1. monoclinic Ga4AlIn3As8 (space group Pm): PET-OMAD-S (machine-learned potential) VRH shear modulus G 30.10 GPa, Hill Young's modulus EH 77.25 GPa, maximum zone-centre vibrational frequency of the computational cell 339.8 cm^-1, mixing enthalpy with respect to Amm2 In3Ga5As8 and Amm2 In3Al5As8 0.248 meV/atom
2. monoclinic Ir5NiPd2Si8 (space group Cm): MACE-MPA-0 (machine-learned potential) VRH shear modulus G 83.88 GPa, Hill Young's modulus EH 218.4 GPa, maximum zone-centre vibrational frequency of the computational cell 415.0 cm^-1, mixing enthalpy with respect to Pm PdNi3Si4 and Pm PdIr3Si4 -9.102 meV/atom
3. WMoN2 (space group P3m1): PET-OMat-S (machine-learned potential) VRH shear modulus G 205.6 GPa, Hill Young's modulus EH 520.2 GPa, C11 620.0 GPa, C12 253.0 GPa, C13 210.3 GPa, C33 737.8 GPa
4. rhombohedral Nb2Zr2SrBa2O12 (space group R-3m): SevenNet-l3i5 (machine-learned potential) VRH shear modulus G 90.22 GPa, Hill Young's modulus EH 228.1 GPa, C11 275.1 GPa, C12 97.32 GPa, C13 113.0 GPa, C33 254.6 GPa
5. monoclinic PbSnSi4C3Ge3 (space group Cm): PET-OMat-S (machine-learned potential) VRH shear modulus G 33.64 GPa, Hill Young's modulus EH 89.43 GPa, maximum zone-centre vibrational frequency of the computational cell 712.8 cm^-1, ν (Hill average) 0.329, longitudinal sound velocity vl (polycrystalline) 4.952 km/s, transverse wave speed cT in a polycrystalline solid 2.498 km/s
6. monoclinic Bi2BrI5 (space group Cm): PET-OMat-S+D3(BJ) (machine-learned potential) VRH shear modulus G 5.71 GPa, Hill Young's modulus EH 14.44 GPa, ν (Hill average) 0.264
7. L10 NiCu: EAM (force field) VRH shear modulus G 65.17 GPa, Hill Young's modulus EH 171.5 GPa, mixing energy relative to Cu and Ni in the Fm-3m structure 22.15 meV/atom, ν (Hill average) 0.316, longitudinal sound velocity vl (polycrystalline) 5.249 km/s, transverse wave speed cT in a polycrystalline solid 2.724 km/s; vs expt.: Cu0.5Ni0.5 (alloy, Fm-3m): Young's modulus 200 GPa (film, homogeneous annealed foil, (111) texture, in-plane, microtensile test)
8. Ga5AlAs5Sb (space group P3m1): GFN1-xTB (tight binding) VRH shear modulus G 24.98 GPa, Hill Young's modulus EH 65.46 GPa, C11 90.83 GPa, C12 47.47 GPa, C13 30.37 GPa, C33 120.5 GPa
9. trigonal Mo3CrTi2N6 (space group P-31m): MACE-MPA-0 (machine-learned potential) VRH shear modulus G 172.9 GPa, Hill Young's modulus EH 449.1 GPa, maximum zone-centre vibrational frequency of the computational cell 594.1 cm^-1, mixing enthalpy with respect to P-3m1 CrMoN2 and P-3m1 TiMoN2 -12.79 meV/atom, ν (Hill average) 0.299, longitudinal sound velocity vl (polycrystalline) 9.005 km/s
10. rhombohedral In3AlSb3As (space group R3m): MACE-MPA-0 (machine-learned potential) VRH shear modulus G 19.13 GPa, Hill Young's modulus EH 50.36 GPa, maximum zone-centre vibrational frequency of the computational cell 298.5 cm^-1, mixing enthalpy with respect to P-43m In4Sb3As and P-43m Al4Sb3As 1.565 meV/atom, ν (Hill average) 0.316, estimated Vickers hardness (empirical correlation) 2.889 GPa
11. orthorhombic MoGeSi (space group Pmn2_1): MACE-MPA-0 (machine-learned potential) VRH shear modulus G 119.2 GPa, Hill Young's modulus EH 295.8 GPa, ν (Hill average) 0.241, longitudinal sound velocity vl (polycrystalline) 6.961 km/s, transverse wave speed cT in a polycrystalline solid 4.068 km/s, elastic Debye temperature θD 543.3 K
12. tetragonal Ga2InB2P5 (space group I-4m2): MACE-MPA-0 (machine-learned potential) VRH shear modulus G 36.93 GPa, Hill Young's modulus EH 97.04 GPa, C11 136.0 GPa, C12 35.93 GPa, C13 74.43 GPa, C33 161.4 GPa
13. In2GaAs2Sb (space group Cm): DFT-PBEsol VRH shear modulus G 27.51 GPa, Hill Young's modulus EH 70.50 GPa, ν (Hill average) 0.281, estimated Vickers hardness (empirical correlation) 4.154 GPa, longitudinal sound velocity vl (polycrystalline) 4.021 km/s, transverse wave speed cT in a polycrystalline solid 2.217 km/s
14. tetragonal PdPtFe2 (space group P4/mmm): EAM (force field) VRH shear modulus G 58.47 GPa, Hill Young's modulus EH 159.1 GPa, C11 293.2 GPa, C12 117.5 GPa, C13 169.8 GPa, C33 212.5 GPa
15. tetragonal Cd2SeS (space group P4/mmm): MACE-MPA-0 (machine-learned potential) VRH shear modulus G 29.12 GPa, Hill Young's modulus EH 75.93 GPa, mixing enthalpy with respect to Fm-3m CdS and Fm-3m CdSe 9.201 meV/atom, ν (Hill average) 0.304, longitudinal sound velocity vl (polycrystalline) 4.064 km/s, transverse wave speed cT in a polycrystalline solid 2.158 km/s
16. cubic Al8NiCo3Fe4 (space group Pm-3m): DFT-PBE VRH shear modulus G 121.4 GPa, Hill Young's modulus EH 296.6 GPa, mixing enthalpy with respect to Fm-3m FeNiAl2 and Fm-3m FeCoAl2 -9.791 meV/atom, ν (Hill average) 0.222, longitudinal sound velocity vl (polycrystalline) 7.541 km/s, transverse wave speed cT in a polycrystalline solid 4.507 km/s
17. hexagonal Al5BN6 (space group P-62m): rVV10 VRH shear modulus G 47.18 GPa, Hill Young's modulus EH 121.2 GPa
18. tetragonal YLa3O4I4 (space group I4mm): SevenNet-l3i5+D3(BJ) (machine-learned potential) VRH shear modulus G 18.14 GPa, Hill Young's modulus EH 45.47 GPa, maximum zone-centre vibrational frequency of the computational cell 522.0 cm^-1, mixing enthalpy with respect to P4/nmm LaOI and P4/nmm YOI 9.439 meV/atom, ν (Hill average) 0.254
19. cubic Na4H3F (space group Pm-3m): PET-MAD-S 1.6 (machine-learned potential) VRH shear modulus G 24.75 GPa, Hill Young's modulus EH 57.04 GPa, maximum zone-centre vibrational frequency of the computational cell 852.7 cm^-1, mixing enthalpy with respect to Fm-3m NaF and Fm-3m NaH -9.970 meV/atom, ν (Hill average) 0.152, longitudinal sound velocity vl (polycrystalline) 5.757 km/s
20. trigonal Li3Cl2Br (space group P3m1): PET-OMat-S (machine-learned potential) VRH shear modulus G 8.03 GPa, Hill Young's modulus EH 21.52 GPa, C11 33.60 GPa, C12 17.85 GPa, C13 15.89 GPa, C33 35.86 GPa
21. ilmenite SnMgO3: MACE-MPA-0 (machine-learned potential) VRH shear modulus G 74.70 GPa, Hill Young's modulus EH 191.7 GPa, C11 279.4 GPa, C12 116.6 GPa, C13 83.02 GPa, C33 219.7 GPa
22. monoclinic NbTaC2 (space group C2/m): PET-OMat-S (machine-learned potential) VRH shear modulus G 173.2 GPa, Hill Young's modulus EH 435.1 GPa, ν (Hill average) 0.256, longitudinal sound velocity vl (polycrystalline) 6.960 km/s, transverse wave speed cT in a polycrystalline solid 3.985 km/s, elastic Debye temperature θD 586.7 K
23. fcc Ir: SevenNet-l3i5 (machine-learned potential) VRH shear modulus G 122.7 GPa, Hill Young's modulus EH 329.9 GPa, C11 461.6 GPa, C12 300.5 GPa, C44 162.6 GPa, ν (Hill average) 0.345; vs expt.: shear modulus 210 GPa (fcc, 293 K), Young's modulus 517 GPa (fcc, 293 K, static), C11 600 GPa (fcc, single crystal, 298 K), C12 249 GPa (fcc), C44 256 GPa (single crystal, 300 K), Poisson's ratio 0.26
24. rhombohedral AlInO3 (space group R3c): SevenNet-0 (machine-learned potential) VRH shear modulus G 81.35 GPa, Hill Young's modulus EH 208.9 GPa, C11 325.4 GPa, C12 140.4 GPa, C13 86.78 GPa, C33 218.5 GPa
25. YSc3In2P6 (space group C2/m): MACE-MPA-0 (machine-learned potential) VRH shear modulus G 40.93 GPa, Hill Young's modulus EH 106.1 GPa, maximum zone-centre vibrational frequency of the computational cell 297.7 cm^-1
26. trigonal AlInSbAs (space group P3m1): DFT-PBEsol (remark: doubtful: the k-mesh, or the interpolation on it, may be too coarse) VRH shear modulus G 22.96 GPa, Hill Young's modulus EH 60.16 GPa, C11 87.50 GPa, C12 43.11 GPa, C13 27.05 GPa, C33 106.3 GPa
27. trigonal AlGa3As3Sb (space group P3m1): PET-OMAD-S (machine-learned potential) VRH shear modulus G 32.61 GPa, Hill Young's modulus EH 82.68 GPa, C11 104.3 GPa, C12 41.25 GPa, C13 28.91 GPa, C33 127.6 GPa
28. monoclinic Ga3Te2Se (space group Cm): MACE-MPA-0+D3(BJ) (machine-learned potential) VRH shear modulus G 14.26 GPa, Hill Young's modulus EH 35.98 GPa
29. monoclinic SnHg4GeSe8 (space group C2): PET-OMAD-S (machine-learned potential) VRH shear modulus G 16.75 GPa, Hill Young's modulus EH 42.48 GPa, maximum zone-centre vibrational frequency of the computational cell 266.8 cm^-1, mixing enthalpy with respect to I-4 Hg2SnSe4 and I-4 Hg2GeSe4 2.504 meV/atom, ν (Hill average) 0.268, longitudinal sound velocity vl (polycrystalline) 2.712 km/s
30. tetragonal Al5Ni4Pt (space group P4/mmm): PET-OMat-S (machine-learned potential) VRH shear modulus G 61.62 GPa, Hill Young's modulus EH 164.2 GPa, C11 198.1 GPa, C12 142.8 GPa, C13 146.5 GPa, C33 202.3 GPa; vs expt.: Al5Ni4Pt (alloy, Pm-3m): Young's modulus 184 GPa (scanning acoustic microscopy and depth-sensing indentation)
31. tetragonal Zn5SSe4 (space group I-4m2): Stillinger-Weber (force field) VRH shear modulus G 29.89 GPa, Hill Young's modulus EH 78.51 GPa, C11 108.1 GPa, C12 45.36 GPa, C13 55.11 GPa, C33 104.3 GPa
32. rhombohedral GaScO3 (space group R32): MACE-MPA-0+D3(BJ) (machine-learned potential) VRH shear modulus G 79.46 GPa, Hill Young's modulus EH 208.6 GPa, C11 315.8 GPa, C12 147.7 GPa, C13 120.2 GPa, C33 270.2 GPa